Crystal  Symmetry  Case  Method  Result  experiment
CeOsSi  I41md  -  DFT (PBE)  total magnetic moment per atom 0.00 μB per atom  -
Li2MgSiTe4  I-4  -  r2SCAN meta-GGA  cell volume per atom 30.9 Å³/atom  -
Zr5CuSb3  P63/mcm  -  r2SCAN meta-GGA  mass per unit volume 7.86 g/cm3; energy relative to competing phases -61 meV atom⁻¹; E_coh per atom 5.22 eV per atom; N(EF) 0.48 per eV per atom  -
GaZnLi  #187  -  anisotropic Eliashberg theory in PBEsol  superconducting critical temperature Tc (anisotropic Migdal–Eliashberg) 1.1 K  -
Zn3YP3  #160  -  r2SCAN meta-GGA  optical dielectric constant 11.90; lowest optical phonon frequency at Γ -5 cm^-1; top of the phonon spectrum at Γ with the LO–TO correction applied 368 cm^-1  -
K7Li3Au2  Amm2  -  r2SCAN meta-GGA  mass per unit volume 1.90 g/cm3; energy relative to competing phases 65 meV atom⁻¹; E_coh per atom 1.60 eV per atom; N(EF) 0.53 per eV per atom  -
L10 AuCu  #123  -  r2SCAN meta-GGA  cell volume per atom 14.6 Å³/atom  volume 14.39 Å³/atom (diffraction)
TcAgO3  #221  -  r2SCAN meta-GGA  cell volume per atom 11.4 Å³/atom  -
SnP3  #166  -  r²SCAN, for the best-conducting or the mean polarisation  photon energy at which the interband ε2 reaches 1 for the best-conducting or the mean polarization 0.33 eV  -
HfPbSe3  #62  -  r²SCAN+rVV10  E_f -1.18 eV per atom  -
Be2CuBS4  #31  temperature: 300, bands: hse06, carriers: holes, doping: 19  strained cells' levels (r²SCAN, without spin-orbit coupling)  deformation potential constant for holes 1.9 eV  -
KZnSb  P63/mmc  -  r²SCAN+rVV10  theoretical Kane energy parameter of the lowest vertical band-to-band transition 11.64 eV  -
BiAgS2  #166  -  DFT-LDA  mass per unit volume 7.68 g/cm3  BiAgS2 (matildite, P-3m1): density 7.07 g/cm³
L12 Al3Lu  -  element: Al  PBEsol, harmonic  lowest zone-centre optic phonon wavenumber calculated with PBEsol (negative when imaginary) 191 cm^-1; ω_max(Γ) (PBEsol, no NAC) 293 cm^-1; PBEsol-calculated frequency of the lowest-lying cell-doubling phonon (negative for an unstable mode) 102 cm^-1; largest imaginary phonon frequency from PBEsol (shown as negative, 0 if none) 0 cm^-1; maximum phonon frequency (PBEsol) 306 cm^-1; PBEsol mean phonon frequency ⟨ω⟩ 211 cm^-1  -
AlGaIn2P4  #82  -  r2SCAN meta-GGA  total magnetic moment per atom 0.00 μB per atom  -
Hg2Cd  I4/mmm  -  r2SCAN meta-GGA  cell volume per atom 23.9 Å³/atom  -